Calculated properties

At the PBEsol level, ScTiZn₄Al₂ (P4/mmm, No. 123) shows a formation energy per atom of -0.2 eV/atom.
At the rSCAN level, IrCuPt₄ (I422, No. 97) (remark: doubtful: it includes the strain energy of another functional's geometry) shows a formation energy per atom of 0.2 eV/atom.
At the r2SCAN+rVV10 level, In₂GeF₄ (I4/mmm, No. 139) shows a formation energy per atom of -1.9 eV/atom.
According to PBEsol, Ru₂Ni₂Co (Immm, No. 71) has a formation energy per atom of 0.1 eV/atom.
At the PET-OMat-S+D3(BJ) (machine-learned potential) level, KBiSTe (R3m, No. 160) shows a formation energy per atom of -0.8 eV/atom.
According to r2SCAN, Ag₂SbAlTe₄ (I4̄, No. 82) has a formation energy per atom of -0.2 eV/atom.
At the HSE06 level, AgCuMn₂O₄ (P6̄m2, No. 187) (remark: not the ground state) shows a formation energy per atom of -1.2 eV/atom.
At the SCAN level, CaNi₂Si (P6₃/mmc, No. 194) shows a formation energy per atom of -0.5 eV/atom.
At the r2SCAN+rVV10 level, HfSi₃C₄ (R3m, No. 160) (remark: doubtful: it includes the strain energy of another functional's geometry) shows a formation energy per atom of -0.2 eV/atom.
According to HSE06, CaZnAl₂ (R3̄m, No. 166) has a formation energy per atom of -0.1 eV/atom.
At the r2SCAN+D3(BJ) level, Ba₃SiS₅ (I4/mcm, No. 140) shows a formation energy per atom of -2.1 eV/atom.
According to LDA, FrAuS (Cmcm, No. 63) has a formation energy per atom of -0.7 eV/atom.
According to HSE06, Nb2Sn (Cmmm) has a formation energy per atom of -0.2 eV/atom.
According to rSCAN, Mg6SnO8 (Fm-3m) (remark: doubtful: it includes the strain energy of another functional's geometry) has a formation energy per atom of -2.8 eV/atom.
At the MS2 level, CaCuZnAl (R3m, No. 160) shows a formation energy per atom of -0.2 eV/atom.
According to PBEsol, HfW4Se10 (P-3m1) (remark: doubtful: it includes the strain energy of another functional's geometry) has a formation energy per atom of -0.5 eV/atom.
According to PET-OMat-S (machine-learned potential), RhPt₂Zn (Cmmm, No. 65) has a formation energy per atom of -0.3 eV/atom.
According to MACE-MPA-0 (machine-learned potential), Na2TeBr4I2 (I4/m) has a formation energy per atom of -1.0 eV/atom.
At the optB86b-vdW level, BaNbP₂O₈ (C2/m, No. 12) (remark: doubtful: it includes the strain energy of another functional's geometry) shows a formation energy per atom of -2.7 eV/atom.
At the LDA level, Ga2BN2P (Imm2) (remark: doubtful: it includes the strain energy of another functional's geometry) shows a formation energy per atom of -0.6 eV/atom.
According to LDA, SrAl₂O₄ (Fd3̄m, No. 227) (remark: doubtful: it includes the strain energy of another functional's geometry) has a formation energy per atom of -3.2 eV/atom. When SrAl2O4 (P21) is measured, the formation enthalpy is -2325 kJ/mol (298 K, Barin's thermochemical tables).
According to PBEsol+D3(BJ), ordered In₀.₂Al₀.₈Sb₀.₄P₀.₆ (Cm, No. 8) has a formation energy per atom of -0.2 eV/atom.
According to optB86b-vdW, ordered InSe₂.₅S₀.₅ (P1, No. 1) (remark: doubtful: it includes the strain energy of another functional's geometry) has a formation energy per atom of -0.3 eV/atom.
At the HSE06 level, Hf₂TiNbN₄ (P3m1, No. 156) (remark: doubtful: it includes the strain energy of another functional's geometry) shows a formation energy per atom of -1.6 eV/atom.
At the r2SCAN level, La₂Sn₂S₃OCl₂ (Pm, No. 6) shows a formation energy per atom of -1.9 eV/atom.
At the r2SCAN+rVV10 level, CaNiCu (Imma, No. 74) (remark: doubtful: it includes the strain energy of another functional's geometry) shows a formation energy per atom of -0.1 eV/atom.
At the WC level, CoCuAl2 (Fm-3m) shows a formation energy per atom of -0.4 eV/atom.
According to rSCAN, TiTaWMo (Pmmm, No. 47) has a formation energy per atom of 0.0 eV/atom.
At the OFR2 level, BaSrPdAg (Amm2, No. 38) shows a formation energy per atom of -0.4 eV/atom.
According to PBEsol, In4P2AsSb (P3m1) has a formation energy per atom of -0.1 eV/atom.
At the HSE06 level, Ru2Al7 (P-31m) (remark: doubtful: it includes the strain energy of another functional's geometry) shows a formation energy per atom of -0.3 eV/atom.
According to r2SCAN+SOC, Sn₂Bi₂Te₅ (Cm, No. 8) has a formation energy per atom of -0.2 eV/atom.